DFT results

Q: What does AM05 give for FePtNi2 (Pmmm, No. 47) (ε_biax = -2.4% in the (001) plane)?
A: The net magnetic moment μ is 1.1 μ_B/atom.

Q: What does DFT (PBEsol) give for Zr3HfO8 (Pmmm)?
A: The E_f is -3.5 eV/atom.

Task: estimate the DFT (PBEsol) result for Ba2TiPbO6 (Amm2, No. 38) (remark: doubtful: it includes the strain energy of another functional's geometry).
Answer: E_f -2.5 eV/atom

Task: estimate the PET-OMat-S (machine-learned potential) result for orthorhombic YCrO3 (remark: not the ground state).
Answer: volume per atom 11 Å3/atom

Q: What does DFT-LDA give for SnFe3Ge2 (P-6m2) (no spin) (remark: doubtful)?
A: The electronic density of states near the Fermi level (within about 0.4 eV) is 1.660 states/eV per atom.

Q: What does revPBE give for ordered AlAs0.5Sb0.5 (P-4m2, No. 115)?
A: The volume per atom is 27 Å3/atom.

Experiment gives LaCoO3 (Pm-3m) a volume of 11.15 Å³/atom (diffraction).
Task: estimate the PET-OMat-S (machine-learned potential) result for LaCoO3 (Imma, No. 74).
Answer: volume per atom 12 Å3/atom

Q: What does GFN1-xTB (tight binding) give for Si5GeN8 (Pm) (-2.4% biaxial strain in the (100) plane)?
A: The hole effective mass (harmonic mean over directions) is 1.843 m0, the strain energy per atom is 14.12 meV per atom and the mean in-plane stress (negative in compression) is -8.324 GPa.

Q: What does SevenNet-l3i5+D3(BJ) (machine-learned potential) give for MoSSe (P-6m2, No. 187) (+1% [0001] uniaxial strain)?
A: The lowest q = 0 optical phonon frequency ν_opt (minus sign if imaginary) is 14.90 1/cm.

Task: estimate the DFT-LDA result for ZrSi3O8 (P3m1, No. 156) (at the lattice parameters of GeSi3O8).
Answer: calculated lowest direct bandgap 4.622 eV

Task: estimate the MACE-MPA-0 (machine-learned potential) result for β-NiAl (+1.2% [001] uniaxial strain).
Answer: strain energy per atom 0.449 meV per atom and uniaxial stress (tension positive) 0.973 GPa

Task: estimate the PET-MAD-S 1.6 (machine-learned potential) result for alpha-WC (remark: without LO-TO splitting).
Answer: highest phonon wavenumber at q = 0 (without LO–TO splitting) 593 1/cm

Q: What does rev-vdW-DF2 give for AgAu3S8 (Amm2, No. 38)?
A: The E_f is 0.0 eV/atom.

Measurements on unstrained GaN (P63mc) find a highest zone-centre phonon of 692 cm⁻¹ (300 K, inelastic x-ray scattering).
Task: estimate the GFN1-xTB (tight binding) result for wurtzite GaN (ε_biax = +0.8% in the (10-10) plane) (remark: without LO-TO splitting).
Answer: highest phonon wavenumber at q = 0 (without LO–TO splitting) 451 1/cm

Q: What does DFT (PBEsol) give for PFeO3 (P4mm, No. 99) (5 GPa)?
A: The ρ_calc is 4.159 g/cm³, the average nearest-neighbor distance is 1.838 Å and the Fe-site bond distance averaged over the first neighbor shell is 1.729 Å.

Q: What does DFT (PBEsol) give for ScInO3 (R32, No. 155) (at the lattice parameters of ScGaO3)?
A: The average nearest-neighbor distance is 1.995 Å and the mean In-site bond distance (CN = 6) is 2.098 Å.

Task: estimate the vdW-DF-C09 result for LaYAl2O6 (R32, No. 155).
Answer: calculated lowest direct bandgap 4.550 eV

Task: estimate the PET-OMAD-S (machine-learned potential) result for Ta3Mo (P4/mmm, No. 123) (ε_biax = -1.5% in the (001) plane).
Answer: lowest q = 0 optical phonon frequency ν_opt (minus sign if imaginary) 113.2 1/cm

Q: What does RPBE give for Sc3GaC (Pm-3m, No. 221) (at the lattice parameters of Sc3SnC)?
A: The bulk elastic modulus is 81 GPa.

Task: estimate the WC result for InGa5P3As3 (P3m1, No. 156).
Answer: m_e* 0.03 m0

Q: What does PW91 give for WC-type CrC?
A: The volume per atom is 8 Å3/atom.

When unstrained SiC (3C, F-43m) is measured, the band gap is 2.4 eV (300 K).
Q: What does HSE06 hybrid DFT give for zinc-blende SiC (+2.4% [110] uniaxial strain)?
A: The calculated band gap E_g is 2.3 eV.

Q: What does DFT-LDA give for AgCdN (P-6m2)?
A: The lowest q = 0 optical phonon frequency ν_opt (minus sign if imaginary) is 52.02 1/cm.

Task: estimate the DFT (PBE) result for AlBAsSb (R3m).
Answer: volume per atom 21 Å3/atom